Compound  Space group  Case  Functional  Remark  Result  experiment
YAlO₃ (yttrium monoaluminate)  R3̄c  (0001)-plane biaxial strain: +3%  GGA-PBE  -  cell parameter a 5.464 Å; lattice parameter c 12.58 Å; density ρ 5.019 g/cc; mean nearest-neighbour distance 2.014 Å; smallest first-neighbour distance of yttrium 2.284 Å; distance from Y to its farthest first-shell neighbor 2.284 Å  unstrained YAlO3 (Pnma): density = 5.37 g/cm³ (298 K, Ce-activated)
ZrMo2O8  C2/c  -  GGA-PBE  -  cell parameter a 11.44 Å; b-axis lattice constant 8.089 Å; lattice parameter c 7.557 Å; density ρ 4.625 g/cc; mean nearest-neighbour distance 1.835 Å; lattice parameter β (conventional cell) 122.4 deg  a = 11.433, b = 7.935, c = 7.46 Å (single crystal, single-crystal diffraction, on the paper's own axes), density = 4.771 g/cm³ (monoclinic, powder, X-ray density, X-ray diffraction)
AuPdTi₂  Pmm2  uniaxial [001] strain of +1.5%  GGA-PBEsol  -  cell parameter a 2.750 Å; b-axis lattice constant 4.595 Å; lattice parameter c 4.975 Å; density ρ 10.54 g/cc; mean nearest-neighbour distance 2.749 Å; smallest first-neighbour distance of palladium 2.749 Å  -
InAl4As4Sb  Imm2  -1.2% uniaxial strain along [100]  LDA  -  cell parameter a 4.066 Å; b-axis lattice constant 4.117 Å; lattice parameter c 29.24 Å; density ρ 4.371 g/cc; mean nearest-neighbour distance 2.486 Å; smallest first-neighbour distance of aluminum 2.451 Å  -
V3Pd12Cu8P6  Fm-3m  -  GGA-PBE  -  cell parameter a 11.90 Å  -
NbTaK₂O₆  P4mm  (001)-plane biaxial strain: -1%  GGA-PBE  -  cell parameter a 3.971 Å; lattice parameter c 8.348 Å; density ρ 5.651 g/cc; mean nearest-neighbour distance 2.103 Å; smallest first-neighbour distance of niobium 1.860 Å; distance from Nb to its farthest first-shell neighbor 2.313 Å  -
Na₃SbAs₂I₂  Fmm2  -  GGA-PBEsol  -  cell parameter a 10.20 Å; lattice parameter c 7.226 Å; density ρ 4.162 g/cc; mean nearest-neighbour distance 2.880 Å  -
FeTiZnO₄  P4₁22  -  PBE+U  -  cell parameter a 6.185 Å; lattice parameter c 8.386 Å  -
GaIn₃As₄  P4̄3m  -  GGA-PBE  -  cell parameter a 6.082 Å; density ρ 5.270 g/cc; mean nearest-neighbour distance 2.581 Å  -
MnNa₂O₂  C2/c  -  PBE+U  -  cell parameter a 12.64 Å; b-axis lattice constant 12.25 Å; lattice parameter c 6.160 Å; lattice parameter β (conventional cell) 117.7 deg  -
In₄Sb₃I₃  P2/m  (001)-plane biaxial strain: -0.75%  GGA-PBEsol  -  cell parameter a 7.232 Å; b-axis lattice constant 4.600 Å; lattice parameter c 9.850 Å; density ρ 6.107 g/cc; mean nearest-neighbour distance 2.909 Å; smallest first-neighbour distance of iodine 2.900 Å  -
Al₂PAs  Cm  -  GGA-PBEsol  -  cell parameter a 13.06 Å; b-axis lattice constant 3.943 Å; lattice parameter c 6.822 Å; density ρ 3.070 g/cc; mean nearest-neighbour distance 2.391 Å; lattice parameter β (conventional cell) 100.1 deg  -
Pd₂CoFe₉  P4/mmm  -  GGA-PBEsol  -  cell parameter a 3.996 Å; lattice parameter c 8.972 Å; density ρ 8.976 g/cc; mean nearest-neighbour distance 2.474 Å; smallest first-neighbour distance of palladium 2.517 Å; distance from Pd to its farthest first-shell neighbor 3.155 Å  -
Si2As2O  Cmc21  -0.75% biaxial strain in the (100) plane  GGA-PBEsol  -  cell parameter a 10.42 Å; b-axis lattice constant 6.264 Å; lattice parameter c 5.972 Å; density ρ 3.784 g/cc; mean nearest-neighbour distance 1.944 Å; smallest first-neighbour distance of oxygen 1.674 Å  -
Al₇Ga  R3̄m  -  LDA  -  cell parameter a 2.811 Å; lattice parameter c 55.81 Å; density ρ 3.373 g/cc; mean nearest-neighbour distance 2.811 Å  -
NiTiHf₂Si₈  Pm  (001)-plane biaxial strain: +1.5%  GGA-PBEsol  -  cell parameter a 7.063 Å; b-axis lattice constant 3.618 Å; lattice parameter c 7.466 Å; density ρ 6.301 g/cc; mean nearest-neighbour distance 2.440 Å; smallest first-neighbour distance of nickel 2.253 Å  -
Ti₄S₅Se₃  P3m1  ordered, space group P3m1, 25% unlike pairs  PBE+D3(BJ)  -  cell parameter a 3.361 Å; lattice parameter c 23.73 Å; density ρ 4.211 g/cc; mean nearest-neighbour distance 2.470 Å  -
Cu2CoSn  Fm-3m  -  r²SCAN  doubtful  cell parameter a 6.022 Å; mean nearest-neighbour distance 2.608 Å  a = 5.98 Å (Cu2AlMn type (L21))
KLuS₂ (potassium lutetium sulfide)  R3̄m  (101̄0)-plane biaxial strain: -3%  r²SCAN  -  cell parameter a 3.975 Å; lattice parameter c 21.25 Å; density ρ 4.886 g/cc; mean nearest-neighbour distance 2.775 Å; smallest first-neighbour distance of potassium 3.087 Å; distance from K to its farthest first-shell neighbor 3.102 Å  unstrained KLuS2 (R-3m): a = 3.947 Å
B2 RhMn  -  -  GGA-PBEsol  -  cell parameter a 2.988 Å; density ρ 9.828 g/cc; mean nearest-neighbour distance 2.587 Å  a = 3.051 Å (β (CsCl type), quenched from 900/550 °C)
kesterite copper zinc tin sulphide  -  (001)-plane biaxial strain: +3%  r²SCAN  -  cell parameter a 5.575 Å; lattice parameter c 10.41 Å; density ρ 4.509 g/cc; mean nearest-neighbour distance 2.342 Å; smallest first-neighbour distance of tin 2.450 Å; distance from Sn to its farthest first-shell neighbor 2.450 Å  unstrained Cu2ZnSnS4 (kesterite, I-4): a = 5.435, c = 10.844 Å (neutron powder diffraction); unstrained Cu2ZnSnS4 (tetragonal, I-4): density = 4.49 g/cm³
TiSiO₄ (titanium orthosilicate)  Cmmm  uniaxial [100] strain of -0.75%  GGA-PBE  -  cell parameter a 6.248 Å; b-axis lattice constant 6.356 Å; lattice parameter c 2.814 Å; density ρ 4.158 g/cc; mean nearest-neighbour distance 1.835 Å; smallest first-neighbour distance of titanium 1.924 Å  -
Cs3CuF5  P4/mbm  +3% uniaxial strain along [110]  r²SCAN  -  cell parameter a 7.915 Å; lattice parameter c 6.537 Å; density ρ 4.521 g/cc; mean nearest-neighbour distance 2.372 Å; smallest first-neighbour distance of cesium 2.873 Å; distance from Cs to its farthest first-shell neighbor 3.431 Å  -
NiPd₂CoGe₄  Pm  at 3 gigapascals  LDA  -  cell parameter a 5.481 Å; b-axis lattice constant 3.373 Å; lattice parameter c 5.960 Å; density ρ 9.358 g/cc; mean nearest-neighbour distance 2.360 Å; smallest first-neighbour distance of cobalt 2.347 Å  -
Ru₃WO₈  Pmmm  (001)-plane biaxial strain: -0.5%  r²SCAN  -  cell parameter a 3.054 Å; b-axis lattice constant 6.411 Å; lattice parameter c 6.524 Å; density ρ 7.995 g/cc; mean nearest-neighbour distance 1.949 Å; smallest first-neighbour distance of ruthenium 1.949 Å  -
Co₄Fe₃Lu₂B₃  P6/mmm  -  GGA-PBE  -  cell parameter a 4.981 Å; lattice parameter c 12.90 Å  -
Cd3Zn2S3Se2  R3m  -1.5% uniaxial strain along [1-100]  GGA-PBEsol  -  cell parameter a 4.027 Å; lattice parameter c 50.08 Å; density ρ 5.061 g/cc; mean nearest-neighbour distance 2.420 Å; smallest first-neighbour distance of selenium 2.460 Å; distance from Se to its farthest first-shell neighbor 2.627 Å  -
RhRu₅  P3̄m1  (0001)-plane biaxial strain: -2.4%  GGA-PBE  -  cell parameter a 2.658 Å; lattice parameter c 26.17 Å; density ρ 12.62 g/cc; mean nearest-neighbour distance 2.642 Å; smallest first-neighbour distance of rhodium 2.658 Å; distance from Rh to its farthest first-shell neighbor 2.709 Å  -
SnZnMgO₄  Imma  (001)-plane biaxial strain: +0.8%  GGA-PBEsol  -  cell parameter a 6.130 Å; b-axis lattice constant 6.158 Å; lattice parameter c 8.513 Å; density ρ 5.629 g/cc; mean nearest-neighbour distance 2.011 Å; smallest first-neighbour distance of zinc 2.096 Å  -
orthorhombic platinum monosilicide  -  -  GGA-PBEsol  -  cell parameter a 5.573 Å; b-axis lattice constant 3.610 Å; lattice parameter c 5.923 Å; density ρ 12.44 g/cc; mean nearest-neighbour distance 2.422 Å; smallest first-neighbour distance of platinum 2.422 Å  a = 5.595, b = 3.603, c = 5.932 Å (diffraction, on the paper's own axes), density = 12.4 g/cm³ (orthorhombic, 298 K)
ReSnS₃Se  P3m1  -  rVV10  -  cell parameter a 3.628 Å; lattice parameter c 11.64 Å; density ρ 6.006 g/cc; mean nearest-neighbour distance 2.550 Å; smallest first-neighbour distance of tin 2.596 Å; distance from Sn to its farthest first-shell neighbor 2.699 Å  -
NiCoAgF₆  P4₂nm  -  PBE+U  -  cell parameter a 4.832 Å; lattice parameter c 9.924 Å  -